Pb2MnSr (P4/nmm)
functional: PET-OMat-S (machine-learned potential)
remark: without LO-TO splitting
highest zone-center phonon: 166 cm⁻¹

Sn2Cu3Ag3 (P-6m2)
functional: MACE-MPA-0 (machine-learned potential)
remark: without LO-TO splitting
highest zone-center phonon: 163 cm⁻¹

NbSiC2 (P63mc), at a pressure of 10 GPa
functional: PET-OMAD-S (machine-learned potential)
remark: without LO-TO splitting
highest zone-center phonon: 772 cm⁻¹

MgZnSn2O6 (Cm)
functional: MACE-MPA-0 (machine-learned potential)
remark: without LO-TO splitting
highest zone-center phonon: 624 cm⁻¹

CdMgSSe (P3m1)
functional: PBE
remark: without LO-TO splitting
highest zone-center phonon: 349 cm⁻¹

YInO3 (R3c)
functional: MACE-MPA-0 (machine-learned potential)
remark: without LO-TO splitting
highest zone-center phonon: 567 cm⁻¹
expt.: YInO3 (P63cm): highest zone-centre phonon 611 cm⁻¹ (powder, 295 K, Raman)

Sn2HfBa3S9 (Cmmm)
functional: PET-OMat-S (machine-learned potential)
remark: without LO-TO splitting
highest zone-center phonon: 388 cm⁻¹

CdI2-type hafnium disulfide, +2% [1-100] uniaxial strain
functional: PBE+D3(BJ)
remark: without LO-TO splitting
highest zone-center phonon: 329 cm⁻¹
expt.: unstrained HfS2 (P-3m1): highest zone-centre phonon 338 cm⁻¹ (Raman at room temperature)